Formula; Space group; System; Theory; Remark; Cell volume per atom [Å3/atom]; measured
tetragonal Sr₂HfTiO₆; I4/m; -; SevenNet-0 (machine-learned potential); -; 13; -
trigonal InGa₃Te₄; P3m1; ε_[11̄00] = -1%, uniaxial; MACE-MPA-0+D3(BJ) (machine-learned potential); -; 30; -
cubic Ba₂SnTiO₆; Fm3̄m; ε_[110] = -3%, uniaxial; rigid-ion Morse (force field); -; 13; -
monoclinic SiGe₅N₈; Pm; ε_[010] = -1.5%, uniaxial; DFT-PBEsol; -; 12; -
hexagonal TaPbSe₂; P6̄m2; ε_[112̄0] = -2%, uniaxial; PET-MAD-S 1.6 (machine-learned potential); -; 24; unstrained TaPbSe2 (P-6m2): volume = 23.96 Å³/atom (diffraction)
trigonal Ge₇Si; P3m1; (0001) in-plane biaxial strain of +1%; GFN1-xTB (tight binding); -; 24; -
Cu; I4/mmm; -; EAM (force field); doubtful: it relaxed to a cell whose proportions differ from the given one's by over 8%; 12; Cu (Fm-3m): volume = 11.81 Å³/atom (diffraction)
orthorhombic CuAsTe; Pnma; -; DFT-r2SCAN; -; 25; -
rutile SnO2; P42/mnm; -; MACE-MPA-0 (machine-learned potential); -; 13; volume = 11.97 Å³/atom (diffraction)
monoclinic Ta₂W₃Ge₅Si₅; Cm; ε_[010] = -2.4%, uniaxial; PET-OMAD-S (machine-learned potential); -; 14; -
hexagonal TiCo₆Ge₆; P6/mmm; -; DFT-PBEsol; -; 13; -
cubic LiHgCl₃; Pm3̄m; -; DFT-PBE; -; 30; -